Computed values

r²SCAN+D3(BJ) predicts that cinnabar-type HgSe (+1.5% biaxial strain in the (11-20) plane) has a length of lattice vector a of 4.356 angstrom, a c lattice constant of 9.955 angstrom, a mass per unit volume of 8.619 g/cm³, a mean NN distance of 2.514 angstrom, a shortest center-to-vertex distance in the Se coordination polyhedron of 2.513 angstrom and a maximum first-shell Se–neighbour separation r_max of 2.516 angstrom. When unstrained HgSe (F-43m) is measured, the density is 8.25 g/cm³ (300 K).
r²SCAN gives Al₂NiPtTi₂ (P6̄m2, #187) a length of lattice vector a of 4.339 angstrom, a c lattice constant of 5.361 angstrom, a mass per unit volume of 7.664 g/cm³ and a mean NN distance of 2.545 angstrom.
r²SCAN gives KScSe2 (R3m) a length of lattice vector a of 3.978 angstrom, a c lattice constant of 22.99 angstrom, a mass per unit volume of 3.825 g/cm³, a mean NN distance of 2.866 angstrom and an avg. distance from K to its 6 NNs of 3.278 angstrom.
r²SCAN predicts that AlInO₆W (P312, #149) has a length of lattice vector a of 5.001 angstrom, a c lattice constant of 4.364 angstrom, a mass per unit volume of 7.408 g/cm³, a mean NN distance of 1.949 angstrom, a shortest center-to-vertex distance in the O coordination polyhedron of 1.926 angstrom and a maximum first-shell O–neighbour separation r_max of 2.132 angstrom.
r²SCAN gives ordered Ge₀.₅Si₂.₅C (Amm2, #38) (at 1.5 GPa) a length of lattice vector a of 3.428 angstrom, a b of 6.953 angstrom, a c lattice constant of 10.03 angstrom, a mass per unit volume of 3.292 g/cm³, a mean NN distance of 2.067 angstrom and a shortest center-to-vertex distance in the Si coordination polyhedron of 1.982 angstrom.
r²SCAN gives wolframite-type InO₄Ta a length of lattice vector a of 4.848 angstrom, a b of 5.811 angstrom, a c lattice constant of 5.179 angstrom, a mass per unit volume of 8.190 g/cm³, a mean NN distance of 1.967 angstrom and a β angle of the conventional unit cell of 91.30 °. Measurements on InO4Ta (P2/c) find a = 4.826, b = 5.775, c = 5.155 Å (wolframite, powder XRD, on the paper's own axes).
r²SCAN predicts that GaI₄NaRb₂ (P2/m, #10) (at 2 GPa) has a length of lattice vector a of 8.169 angstrom, a b of 4.682 angstrom, a c lattice constant of 8.383 angstrom, a mass per unit volume of 4.217 g/cm³, a mean NN distance of 3.278 angstrom and a shortest center-to-vertex distance in the I coordination polyhedron of 3.188 angstrom.
HSE06 predicts that In₂MgSe₄ (I4̄2m, #121) has a length of lattice vector a of 5.821 angstrom, a c lattice constant of 11.94 angstrom, a mass per unit volume of 4.678 g/cm³, a mean NN distance of 2.593 angstrom, a shortest center-to-vertex distance in the Mg coordination polyhedron of 2.588 angstrom and a maximum first-shell Mg–neighbour separation r_max of 2.588 angstrom.
r²SCAN predicts that ordered InAs₀.₈Sb₀.₂ (R3m, #160) has a length of lattice vector a of 4.383 angstrom, a c lattice constant of 53.74 angstrom, a mass per unit volume of 5.546 g/cm³ and a mean NN distance of 2.660 angstrom.
r²SCAN predicts that InSc3Ag2 (P4/mmm) has a length of lattice vector a of 3.446 angstrom, a c lattice constant of 10.49 angstrom, a mass per unit volume of 6.204 g/cm³, a mean NN distance of 2.970 angstrom and an avg. distance from Sc to its 8 NNs of 3.000 angstrom.
r²SCAN predicts that Ti5VAu2 (P-4m2) has a length of lattice vector a of 5.046 angstrom, a c lattice constant of 5.027 angstrom, a mass per unit volume of 8.877 g/cm³ and a mean NN distance of 2.579 angstrom.
HSE06 predicts that MgGeP2 (I-42d) has a length of lattice vector a of 5.762 angstrom, a c lattice constant of 10.62 angstrom, a mass per unit volume of 2.994 g/cm³, a mean NN distance of 2.383 angstrom, a shortest center-to-vertex distance in the P coordination polyhedron of 2.331 angstrom and a maximum first-shell P–neighbour separation r_max of 2.540 angstrom. In experiments on MgGeP2 (sphalerite, F-43m), the density is 2.92 g/cm³ (298 K, X-ray).
r²SCAN predicts that AlCoSi (P2₁/m, #11) (at 6 GPa) has a length of lattice vector a of 4.499 angstrom, a b of 3.806 angstrom, a c lattice constant of 4.780 angstrom, a mass per unit volume of 4.886 g/cm³, a mean NN distance of 2.279 angstrom and a shortest center-to-vertex distance in the Si coordination polyhedron of 2.230 angstrom.
r²SCAN predicts that Cd2Zn2S3Te (R3m) (-2% biaxial strain in the (0001) plane) has a length of lattice vector a of 3.994 angstrom, a c lattice constant of 41.41 angstrom, a mass per unit volume of 5.045 g/cm³, a mean NN distance of 2.432 angstrom, a shortest center-to-vertex distance in the S coordination polyhedron of 2.319 angstrom and a maximum first-shell S–neighbour separation r_max of 2.512 angstrom.
r²SCAN gives stannite-type Cu₂HgSe₄Sn (+0.5% uniaxial strain along [110]) a length of lattice vector a of 5.879 angstrom, a c lattice constant of 11.44 angstrom, a mass per unit volume of 6.400 g/cm³, a mean NN distance of 2.474 angstrom, a shortest center-to-vertex distance in the Hg coordination polyhedron of 2.687 angstrom and a maximum first-shell Hg–neighbour separation r_max of 2.687 angstrom. In experiments on unstrained Cu2HgSe4Sn (tetragonal, I-42m), the density is 6.45 g/cm³ (experimental density). In experiments on unstrained Cu2HgSe4Sn (I-42m), a = 5.829, c = 11.418 Å (diffraction).
r²SCAN predicts that MgPd₃Sc₂ (P4/mmm, #123) (+2.4% uniaxial strain along [110]) has a length of lattice vector a of 3.308 angstrom, a c lattice constant of 9.522 angstrom, a mass per unit volume of 6.909 g/cm³, a mean NN distance of 2.792 angstrom, a shortest center-to-vertex distance in the Mg coordination polyhedron of 2.781 angstrom and a maximum first-shell Mg–neighbour separation r_max of 3.308 angstrom.